compound, space group, case, lab value, theory, remark, result
Ta3Nb3Ir2, "R32, rhombohedral", -, -, r²SCAN+rVV10, doubtful: it includes the strain energy of another functional's geometry, heat of formation -0.52 eV per atom
Mg3HfPd4, "P4/mmm, tetragonal", -, -, r2SCAN, -, lattice parameter a 3.203 Å; c-axis lattice parameter 12.90 Å; density 8.498 g cm⁻³; average distance from each atom to its closest neighbor 2.767 Å
LaAgBi2, P4/nmm, -, -, HSE06, without LO-TO splitting, highest-frequency Γ mode without LO–TO splitting 125 cm^-1
Zr2InAl, "P4/mmm, tetragonal", -0.5% biaxial strain in the (100) plane, -, SCAN, -, average DOS within approximately ±0.2 eV of the Fermi level 0.610 states/eV per atom; average v_F 4.368 10⁵ m/s; strain energy 0.945 meV per atom; average in-plane stress (σ_xx + σ_yy)/2 (tensile > 0) -1.073 GPa
CaO, "P63/mmc, hexagonal", +1.5% biaxial strain in the (0001) plane, "unstrained CaO (Fm-3m): smallest direct gap 7.08 eV (assigned to Γ though others put the least direct gap at X, at an unstated temperature)", r²SCAN+D4, -, calculated lowest direct band-gap energy E_dir 3.866 eV
ScBi3Se2Te4, "Pm, monoclinic", -, -, mTASK, doubtful, hole eff. mass (directional harmonic avg.) 0.852 mₑ
SrAlInSnO6, R3, +2% biaxial strain in the (11-20) plane, -, PBEsol, without LO-TO splitting, highest-frequency Γ mode without LO–TO splitting 565 cm^-1
Ag2TlGaO4, "P-3m1, trigonal", -, -, r2SCAN, -, average DOS within approximately ±0.2 eV of the Fermi level 0.173 states/eV per atom
BaAgCuZn, "R3m, rhombohedral", -, -, PBEsol, doubtful, average v_F 5.445 10⁵ m/s
TiTe2, "Pbcn, orthorhombic", -, TiTe2 (P-3m1): volume 26.76 Å³/atom (diffraction), N12, -, V/N 25.5 Å3/atom
AgCuIn2S4, "I-42m, tetragonal", -, -, PBEsol, -, V/N 22.2 Å3/atom
TaW3, "Immm, orthorhombic", +2% biaxial strain in the (001) plane, -, LDA (VWN)+SOC, -, average DOS within approximately ±0.2 eV of the Fermi level 0.389 states/eV per atom; average v_F 7.249 10⁵ m/s
Cd2Mg4S3Se3, "P3m1, trigonal", -, -, PET-MAD-S 1.6 (machine-learned potential), -, single-crystal elastic constant C44 15.92 GPa; VRH Poisson's ratio 0.346; longitudinal sound velocity v_l (polycrystalline) 4.636 km s⁻¹; transverse sound velocity v_t of the polycrystalline aggregate 2.249 km s⁻¹; Θ_D (elastic) 256.4 K
HfAuAl, F-43m, -, -, LDA, -, heat of formation -0.59 eV per atom
Pb3ZnSe3Te, "R3m, rhombohedral", on the lattice of Pb3CdSe3Te, -, HSEsol, -, calculated lowest direct band-gap energy E_dir 0.860 eV
Mg2Sc2Ni, "I4/mmm, tetragonal", -1% biaxial strain in the (001) plane, -, MACE-MPA-0 (machine-learned potential), -, wavenumber of the lowest-lying optical phonon at the Brillouin zone centre (negative if imaginary) 96.91 cm^-1
YLu3S8, "P1, triclinic", on the lattice of YSc3S8, -, PBE0, -, calculated lowest direct band-gap energy E_dir 3.597 eV
AgInAu2Sn2, "R3m, rhombohedral", -, -, r2SCAN, -, lattice parameter a 4.616 Å; c-axis lattice parameter 22.69 Å; density 10.16 g cm⁻³; average distance from each atom to its closest neighbor 2.793 Å
VPd2, "Immm, orthorhombic", -2.4% uniaxial strain along [001], -, HSE06, -, wavenumber of the lowest-lying optical phonon at the Brillouin zone centre (negative if imaginary) 135.8 cm^-1
SrCaCu2Ga2, "P-3m1, trigonal", -, -, vdW-DF3-opt1, -, average DOS within approximately ±0.2 eV of the Fermi level 0.720 states/eV per atom
MgPb4Se2S3, "Imm2, orthorhombic", -, -, PBE0, -, calculated energy band gap 1.40 eV
PdIn, "Pm-3m, cubic", -2% biaxial strain in the (111) plane, "unstrained PdIn (CsCl type, Pm-3m): a = 3.22 Å", r2SCAN, -, lattice parameter a 3.246 Å; density 10.76 g cm⁻³; average distance from each atom to its closest neighbor 2.785 Å; shortest bond length from Pd to its first coordination sphere 2.785 Å; longest Pd–X distance (X = first-shell neighbor) 2.886 Å; out-of-plane strain normal to (111) 2.019 %
InGa2AlAs4, "Pmm2, orthorhombic", -, -, PBEsol, -, wavenumber of the lowest-lying optical phonon at the Brillouin zone centre (negative if imaginary) 51.90 cm^-1; directionally averaged lattice thermal conductivity κ_L at 300 K 17.23 W m-1 K-1; average lattice thermal conductivity of the isotopically pure crystal at 300 K 17.35 W m-1 K-1
InAlSb2, "P3m1, trigonal", +1.5% biaxial strain in the (11-20) plane, -, mTASK, -, calculated energy band gap 1.04 eV